Within DFT (r2SCAN), Rh<sub>4</sub>GeB in Pnma is found to have a volume of 13 Å³ per atom.
Experimentally, LaSb (Fm-3m) has a volume of 33.93 Å³/atom (diffraction). LaSb in P6<sub>3</sub>/mmc was studied in r2SCAN+rVV10, where its volume equals 43 Å³ per atom.
Within DFT (r2SCAN), Tl<sub>2</sub>Ir<sub>2</sub>O<sub>7</sub> in Imma is found to have a volume of 12 Å³ per atom.
Within DFT (r2SCAN), Nb<sub>5</sub>MoSb<sub>2</sub> in P4<sub>2</sub>/nnm is found to have a volume of 18 Å³ per atom.
Measurements on GeS (Pnma) find a volume of 20.48 Å³/atom (diffraction). Within DFT (r2SCAN), GeS in P4<sub>2</sub>/mnm is found to have a volume of 21 Å³ per atom.
PbZn15Sn16O48 in R3 was studied in r2SCANh, where its volume equals 11 Å³ per atom.
Ca<sub>2</sub>Ta<sub>2</sub>C<sub>3</sub> in C2/m was studied in DFT (r2SCAN), where its volume equals 15 Å³ per atom.
Hf<sub>5</sub>Os<sub>8</sub>Ga<sub>5</sub> in Cmmm was studied in DFT (r2SCAN), where its volume equals 16 Å³ per atom.
CoPt<sub>4</sub>Ga<sub>2</sub> in Ibam was studied in DFT (r2SCAN), where its volume equals 15 Å³ per atom.
InMo<sub>3</sub>O<sub>6</sub> in P6<sub>3</sub>22 was studied in DFT (r2SCAN), where its volume equals 15 Å³ per atom.
Within hybrid DFT (HSE06), ZnIn2TiN4 in Pmn21 is found to have a volume of 14 Å³ per atom.
Y<sub>5</sub>ThO<sub>9</sub> in C2/m was studied in DFT (r2SCAN), where its volume equals 14 Å³ per atom.